Calculated properties

According to PBEsol+U, MgCr2O4 (Fd-3m) (remark: without LO-TO splitting) has an ω_max(Γ) of 661 cm-1. Experimentally, MgCr2O4 (Fd-3m) has a highest zone-centre phonon of 684 cm⁻¹ (single crystal, Raman).
According to r2SCAN meta-GGA, CaLuO(BO3) (Pnma) (remark: without LO-TO splitting) has an ω_max(Γ) of 1354 cm-1.
According to r2SCAN meta-GGA, ZnCN2 (I-42d) (remark: without LO-TO splitting) has an ω_max(Γ) of 2108 cm-1.
At the r2SCAN+U level, Rb3FeF6 (Fm-3m, cubic) (remark: has imaginary modes; without LO-TO splitting) shows an ω_max(Γ) of 541 cm-1.
At the r2SCAN meta-GGA level, YMgCuP2 (P3m1, trigonal) (remark: without LO-TO splitting) shows an ω_max(Γ) of 374 cm-1.
According to r2SCAN meta-GGA, SrZnOS (P63mc) (remark: without LO-TO splitting) has an ω_max(Γ) of 618 cm-1.
According to r2SCAN+U, Ba2Co2ClF7 (P21/m) (remark: without LO-TO splitting) has an ω_max(Γ) of 502 cm-1.
At the r2SCAN meta-GGA level, ZnCr2Se2S2 (F-43m, cubic) (remark: without LO-TO splitting) shows an ω_max(Γ) of 361 cm-1.
According to r2SCAN+rVV10, AgCuInGaTe4 (I-4, tetragonal) (remark: without LO-TO splitting) has an ω_max(Γ) of 204 cm-1.
According to r2SCAN meta-GGA, SrLaMgNbO6 (I-4, tetragonal) (remark: has imaginary modes; without LO-TO splitting) has an ω_max(Γ) of 783 cm-1.
At the r2SCAN meta-GGA level, NaBS2 (R-3c) (remark: without LO-TO splitting) shows an ω_max(Γ) of 968 cm-1.
At the r2SCAN+U+rVV10 level, NH4Fe(HPO3)2 (P63mc, hexagonal) (remark: has imaginary modes; without LO-TO splitting) shows an ω_max(Γ) of 3472 cm-1.